{"formula": "La2SnSe5", "sg": "Pbam", "xc": "HSE06", "theoretical band gap [eV]": 0.00, "observed": "La2SnSe5 (phase not stated): optical gap 1.65 eV"}
{"formula": "Ca3TeO6", "sg": "P21/c", "xc": "HSE06", "theoretical band gap [eV]": 5.53}
{"formula": "Ca2NBr", "sg": "R-3m", "xc": "r2SCAN", "theoretical band gap [eV]": 2.80}
{"formula": "Mg3(BO3)2", "sg": "Pnnm", "xc": "HSE06", "theoretical band gap [eV]": 7.27}
{"formula": "alpha-germanium monoselenide", "xc": "HSE06+D3", "theoretical band gap [eV]": 1.38, "observed": "band gap 1.0 eV (single crystal, optical absorption)"}
{"formula": "BaB2Se4", "sg": "Cccm", "xc": "HSE06", "theoretical band gap [eV]": 2.54}
{"formula": "Cs2Ni3S4", "sg": "Fmmm", "xc": "HSE06", "theoretical band gap [eV]": 2.42}
{"formula": "Ag3Zr2F14", "sg": "C2/m", "xc": "r2SCAN", "theoretical band gap [eV]": 0.98}
{"formula": "wollastonite (monocalcium silicate)", "sg": "P-1", "xc": "HSE06", "theoretical band gap [eV]": 6.66}
{"formula": "monoclinic Cu2GeS3", "sg": "Cc", "xc": "HSE06", "theoretical band gap [eV]": 1.24, "observed": "band gap 1.59 eV (exciton photoluminescence)"}
{"formula": "In2GeSe", "sg": "I-42d", "xc": "HSE06", "theoretical band gap [eV]": 0.42}
{"formula": "Mg7In5", "sg": "C2/m", "xc": "r2SCAN", "theoretical band gap [eV]": 0.00}
{"formula": "BiGeTe3", "sg": "P-31m", "xc": "HSE06", "theoretical band gap [eV]": 0.45}
{"formula": "rock-salt MgS", "sg": "Fm-3m", "xc": "GW (G0W0 from HSE06)", "theoretical band gap [eV]": 4.96}
{"formula": "Cu2InGaTe4", "sg": "I-4", "xc": "HSE06", "theoretical band gap [eV]": 1.16, "observed": "Cu2InGaTe4 (alloy, I-42d): band gap 1.27 eV (film, optical absorption)"}
{"formula": "NaNi4P3", "sg": "P4/mmm", "xc": "r2SCAN", "theoretical band gap [eV]": 0.00}